formula & space group & system & functional & remark & V/N [Å³ per atom] & lab value \\
\hline
Ti2CuGe & P4/mmm & +0.5% biaxial strain in the (001) plane & PET-OMat-S (machine-learned potential) & - & 15.0 & - \\
Sn2SiS2Se4 & P3m1 & at 1 GPa & rVV10 & - & 23.6 & - \\
ScHfIr$_2$ & Fm-3m & - & PET-OMAD-S (machine-learned potential) & - & 16.7 & - \\
AlBiSe & P21/m & +2.4% uniaxial strain along [010] & HSE06+D3(BJ) & - & 27.7 & - \\
In$_3$Al$_2$N$_2$As$_3$ & R3m & - & OFR2 & - & 20.4 & - \\
CsIrTe$_2$ & P6$_3$/mmc & - & vdW-DF3-opt2 & - & 30.7 & - \\
Sc$_3$TiZn$_4$ & P4/mmm & - & MACE-MPA-0 (machine-learned potential) & - & 17.7 & - \\
TiW$_2$NbC$_4$ & Pmm2 & - & r2SCAN meta-GGA & - & 10.5 & - \\
YScCTe & P-3m1 & - & HSE06 hybrid DFT & - & 20.1 & - \\
AlSCl & P-1 & - & MACE-MPA-0+D3(BJ) (machine-learned potential) & - & 25.0 & - \\
TiCu$_2$Ir & Fm-3m & - & SCAN & - & 13.0 & - \\
Co$_2$ZrGe$_2$ & I4/mmm & - & HSE03 & - & 14.2 & - \\
Cu$_2$HgSnSe$_3$Te & Cm & - & HSE06 hybrid DFT & - & 26.2 & - \\
SrTiPt$_2$Ga & I-4m2 & - & r2SCAN meta-GGA & - & 20.1 & - \\
Li$_7$O$_2$I$_3$ & I4/mmm & - & PET-OMat-S (machine-learned potential) & - & 17.5 & - \\
CdCo2P2 & I4/mmm & -0.75% biaxial strain in the (100) plane & MACE-MPA-0 (machine-learned potential) & - & 13.4 & - \\
MgZnO$_2$ & Pmmn & +2% isotropic strain within the (100) plane & rigid-ion Morse (force field) & - & 9.5 & - \\
Au2BrI & P-421m & - & r²SCAN+D3(BJ) & - & 29.8 & - \\
L10 NiFe & - & - & r2SCAN meta-GGA & - & 11.2 & volume 11.49 Å³/atom (diffraction) \\
Nb$_3$Te$_2$ & I4/mmm & +1% isotropic strain within the (001) plane & r²SCAN+D3(BJ) & - & 22.6 & - \\
In3Al2P5 & I-4m2 & -1% biaxial strain in the (001) plane & GFN1-xTB (tight binding) & - & 24.2 & - \\
CsYHgSe3 & Cmcm & - & r2SCAN meta-GGA & - & 31.9 & volume 30.65 Å³/atom (153 K, diffraction) \\
CaMn$_2$As$_2$ & P-3m1 & +2% isotropic strain within the (0001) plane & HSE06 hybrid DFT & not the ground state & 23.6 & - \\
beta-HfMo$_2$O$_8$ & - & - & PET-OMat-S (machine-learned potential) & - & 13.3 & - \\
Ba$_2$AlTaO$_6$ & Fm-3m & external pressure of 10 GPa & vdW-DF-cx & - & 12.1 & - \\
HgCd$_3$STe$_3$ & Amm2 & - & HSE06 hybrid DFT & - & 32.8 & - \\
Li$_2$RaGeSe$_4$ & I-42m & +0.8% isotropic strain within the (001) plane & B3PW91 & - & 27.3 & - \\
BiSbAlS$_4$I & Cm & - & HSE06+D3(BJ) & - & 23.5 & - \\
CoPdNi$_2$ & R3m & - & HISS & doubtful: the cell isn't fully relaxed & 13.0 & - \\
YLuV$_2$Se$_8$ & I-4 & - & GGA-PBEsol & - & 23.8 & - \\
PdSnS4 & C2/m & - & rVV10 & - & 21.3 & - \\
KRb3Li2Bi2 & Pm & - & MACE-MPA-0 (machine-learned potential) & - & 40.9 & - \\